Compound; Space group; System; Theory; Remark; Result; measured
In3GaAlN5; R3m, No. 160; -; BLYP; doubtful: the gap is so narrow that the bands may be inverted; effective mass of electrons 0.05 m0; -
zirconium titanate; I41/amd, No. 141; +0.5% isotropic strain within the (100) plane; MACE-MPA-0+D3(BJ) (machine-learned potential); -; volume 12.6 A^3/atom; -
bismuth(III) sulfide; R-3m, No. 166; lattice fixed to that of Bi2Se3; PBE+D3(BJ); -; "G_H 12.50 GPa; Young's modulus (Voigt–Reuss–Hill average) 28.23 GPa; elastic constant C11 69.96 GPa; elastic constant C12 12.68 GPa; elastic constant C13 1.85 GPa"; unstrained Bi2S3 (Pnma): Young's modulus 41.5 GPa
ilmenite-type manganese metastannate; R-3, No. 148; -; SevenNet-l3i5 (machine-learned potential); -; volume 12.6 A^3/atom; volume 12.02 Å³/atom (diffraction)
Li5Co5B2; F-43m, No. 216; -; PBE; -; lattice constant a 10.04 angstrom; -
SnSi2Ge3; P3m1, No. 156; -; PBEsol; -; volume 23.7 A^3/atom; -
tetragonal tin monophosphide; -; -1% isotropic strain within the (001) plane; PBE; without LO-TO splitting; highest phonon wavenumber at q = 0 (without LO–TO splitting) 238 1/cm; -
YScGaN3; Cm; +3% biaxial strain in the (001) plane; PBEsol; -; calculated direct band gap 0.734 eV; -
AgCrF3; I4/mcm; spins alternating (101) planes; PBE+U; -; calculated band gap E_g 0.00 eV; -
B2 MgAg; Pm-3m, No. 221; at a pressure of 2 GPa; r²SCAN+rVV10; -; volume 17.3 A^3/atom; MgAg (Pm-3m) at ambient pressure: volume 16.85 Å³/atom (diffraction)
zirconium silicate; P-4m2, No. 115; -; r2SCAN; -; calculated band gap E_g 2.81 eV; ZrSiO4 (amorphous): band gap 6.0 eV
Sn3GeSi2N8; Pm, No. 6; -0.75% isotropic strain within the (100) plane; PBE0@PBE; -; calculated direct band gap 3.294 eV; -